C₂H₄O (P2₁/c, monoclinic)
functional: r²SCAN+rVV10
atomic volume: 8.2 Å³/atom
expt.: volume = 8.99 Å³/atom (100 K, diffraction)